First-principles data

Q: What does PET-MAD-S 1.6+D3(BJ) (machine-learned potential) give for InGaS2 (indium gallium sulfide) (P63mc)?
A: The compression modulus is 35 GPa.

Q: What does GGA-PBE give for LiScO2 (lithium scandium oxide) (P-6m2)?
A: The compression modulus is 130 GPa.

Task: estimate the MACE-MPA-0 (machine-learned potential) result for NiAl5 intermetallic (R-3c).
Answer: compression modulus 96 GPa

Task: estimate the GGA-PBE result for NbP (I41md).
Answer: compression modulus 189 GPa
When NbP (I41md) is measured, the bulk modulus is 207 GPa (synchrotron XRD in a diamond anvil cell).

Task: estimate the PET-OMat-S (machine-learned potential) result for NaCl-type ZnTe.
Answer: compression modulus 56 GPa
In experiments on ZnTe (zincblende, F-43m), the bulk modulus is 52 GPa (powder, high-pressure XRD).

Task: estimate the r²SCAN result for cubic perovskite NbCaO3.
Answer: compression modulus 194 GPa

Q: What does MACE-MPA-0 (machine-learned potential) give for InAl3O6 (R-3)?
A: The compression modulus is 206 GPa.

Task: estimate the r²SCAN+D3(BJ)-ATM result for Au2BrF (I41md).
Answer: compression modulus 25 GPa

Q: What does AM05 give for ThNiSn (F-43m)?
A: The compression modulus is 108 GPa.

Task: estimate the PET-OMat-S (machine-learned potential) result for Mn2SiO4 (I-42m) (remark: not the ground state).
Answer: compression modulus 86 GPa
In experiments on Mn2SiO4 (olivine, Pnma), the bulk modulus is 128.8 GPa (single crystal, 298 K, adiabatic, Hill average of single-crystal constants, resonance).

Task: estimate the GFN1-xTB (tight binding) result for Ga4SbAs3 (P-43m) (on the lattice of In4SbAs3).
Answer: compression modulus 25 GPa

Task: estimate the GGA-PBEsol result for hexagonal HfB2.
Answer: compression modulus 266 GPa
Experimentally, it has a bulk modulus of 210 GPa (298 K, derived from measured Young's and shear moduli; common value for TiB2, ZrB2 and HfB2).